PBEsol run on 3R-CaSi2, at 1 GPa finished: ab-plane electron-phonon resistivity at room temperature = 39.08 μΩ·cm, phonon resistivity ρ_ph parallel to c at room temperature = 26.96 μΩ·cm, e-ph coupling constant = 0.166, average distance an electron travels between collisions at room temperature = 13.41 nm [lab value: CaSi2 (3-layer polytype, R-3m) at ambient pressure: resistivity = 33.2 μΩ cm (polycrystal, 273 K)]